Computed values

Crystal & Space group & Case & Theory & Remark & Result & experiment \\
\hline
RbAlS$_2$ (rubidium aluminum sulfide) & Ama2 & - & SG4 & - & volume 31.5 Å³/atom & - \\
TiMoN (titanium molybdenum nitride) & Imma & - & r2SCAN & - & resistivity at 300 K 49.3 μΩ cm & - \\
Ag2Al2Se3Te & C2 & - & HSE06 & - & theoretical band gap 2.17 eV & - \\
Rh2Cd3AuZn6 & I4mm & - & PET-OMat-S (machine-learned potential) & - & volume 16.5 Å³/atom & - \\
TaAlRu$_3$ intermetallic & Cmcm & - & MS-PBEl & - & density of states within about 0.2 eV of the Fermi level 0.530 states/eV per atom & - \\
PdPtB$_2$ (palladium platinum boride) & I-4m2 & at 4.5 GPa & r2SCAN & - & volume 13.2 Å³/atom & - \\
ordered Mg$_{0.6}$Zn$_{0.4}$O & Immm & - & HSE06 & - & theoretical band gap 4.49 eV & - \\
Ta2Pd & P4/nmm & - & rev-vdW-DF2 & - & density of states within about 0.2 eV of the Fermi level 0.810 states/eV per atom & - \\
RbSc$_2$Cl$_7$ (rubidium scandium chloride) & Cmmm & +3% biaxial strain in the (001) plane, other dimensions held & DD-PBE0 & - & theoretical band gap 5.05 eV & - \\
Ag$_2$Ga$_2$S$_3$Te & C2 & - & r2SCAN & - & theoretical smallest direct gap 1.332 eV & - \\
CaLa$_2$Au intermetallic & R-3m & - & r2SCAN & - & formation energy -0.31 eV/atom & - \\
Re3N & P-6m2 & - & PBEsol & - & density of states within about 0.2 eV of the Fermi level 0.433 states/eV per atom; mean Fermi velocity 6.197 10⁵ m/s & - \\
ZrNbWPd intermetallic & Immm & - & r2SCAN & without LO-TO splitting & highest zone-center phonon 247 cm-1 & - \\
MgSiPSb & Cc & - & rMS-RPBEl & - & electron effective mass 0.35 m_e & - \\
SnSi$_2$ (tin silicide) & I-4m2 & - & WC & - & theoretical smallest direct gap 0.267 eV & - \\
TaV$_2$N (tantalum vanadium nitride) & C2/m & - & vdW-DF3-opt1 & - & volume 12.2 Å³/atom & - \\
Cu$_2$ZnSiTe$_4$ & I-4 & - & GW (G0W0 from r2SCAN) & - & theoretical smallest direct gap 1.220 eV & Cu2ZnSiTe4 (stannite, I-42m): band gap 1.47 eV (300 K, direct) \\
PbTiF$_6$ (lead titanium fluoride) & Fm-3m & -3% uniaxial strain along [001] & r2SCAN & - & lowest optical phonon at the zone centre (negative if imaginary) -69.86 cm⁻¹; mean electronic relative permittivity 2.410; long-wavelength refractive index (mean over directions) 1.552; birefringence (extraordinary less ordinary index) 0.001 & - \\
RaSnCl6 & R-3 & - & r2SCAN+SOC & - & electron effective mass 0.69 m_e & - \\
Cu2PbO2 & C2/c & - & r2SCAN & - & volume 15.0 Å³/atom & volume 15.08 Å³/atom (diffraction) \\
RhIn$_2$ intermetallic & P4/mmm & - & WC & doubtful: it includes the strain energy of another functional's geometry & formation energy -0.33 eV/atom & - \\
SnPb$_3$Te$_4$ (tin lead telluride) & Pm-3m & - & optB88-vdW & - & hole mass (harmonic mean over directions) 0.062 m_e; shear modulus (Hill average) 23.45 GPa; Young's modulus (Hill average) 58.21 GPa; highest zone-centre vibration of the computed cell 71.02 cm⁻¹; energy of mixing from PbTe and SnTe in the Fm-3m structure 2.194 meV/atom; Poisson's ratio (Hill average) 0.241 & - \\
Mg2SiO4 & Fd-3m & +1% biaxial strain in the (110) plane & r2SCAN+D4 & - & volume 9.4 Å³/atom & unstrained Mg2SiO4 (Fd-3m): volume 9.36 Å³/atom (diffraction) \\
CdZn$_2$STe$_2$ & I-4m2 & +1.5% uniaxial strain along [001] & DD-PBE0 & - & theoretical band gap 1.58 eV & - \\